Computed values

r²SCAN gives Ba3SrNb2O9 (P-3m1) (under +4.5% shear between [0001] and [11-20]) a theoretical band gap of 3.40 eV.
HSE gives In5GaSb6 (C222) ((010)-plane biaxial strain: +3%) a theoretical band gap of 0.00 eV.
GGA-PBEsol gives Ba2MnSO6 (P4/mmm) (remark: not the ground state) a theoretical band gap of 0.00 eV.
GGA-PBEsol gives Ga5N3As2 (Cm) a theoretical band gap of 0.00 eV.
When In3Al2P5 (alloy, P63mc) is measured, the band gap is 2.23 eV (nanostructure, 300 K, photoluminescence). GW (G0W0@PBEsol) predicts that In3Al2P5 (R3m) ((11-20)-plane biaxial strain: -2%) has a theoretical band gap of 1.32 eV.
GGA-PBEsol gives In4AlP3As2 (Imm2) (lattice fixed to that of Ga4AlP3As2) a theoretical band gap of 0.72 eV.
HSE predicts that CoAu2AgIn2 (R3m) (lattice fixed to that of PdAu2AgIn2) has a theoretical band gap of 0.00 eV.
HSE gives In3AlSb4 (Pmm2) a theoretical band gap of 0.74 eV.
Experiment gives unstrained InSb (sphalerite, F-43m) a band gap of 0.17 eV (300 K, direct). HSEsol predicts that InSb (R3m) (on the lattice of BiSb) has a theoretical band gap of 0.00 eV.
r²SCAN predicts that RuAuNi4Si6 (Pmm2) has a theoretical band gap of 0.00 eV.
HSE gives ZrIrPb (P-62m) a theoretical band gap of 0.00 eV.
As measured, ZnSe (F-43m) has a band gap of 2.8 eV (bulk). r²SCAN-L gives ZnSe (P63/mmc) a theoretical band gap of 0.00 eV.
Experimentally, unstrained Se (hexagonal, P3121) has a band gap of 1.77 eV. HSE06+D3(BJ) predicts that Se (C2/c) ((001)-plane biaxial strain: +0.5%) has a theoretical band gap of 1.77 eV.
HSE06+D3(BJ) predicts that C8H5ClN4 (P-1) (under 3 GPa pressure) (remark: doubtful: the cell isn't fully relaxed) has a theoretical band gap of 3.45 eV.
HSE predicts that a 2D form of YI3 (lattice fixed to that of NpI3) has a theoretical band gap of 2.90 eV.
r²SCAN gives HgSnF6 (R-3) a theoretical band gap of 3.11 eV.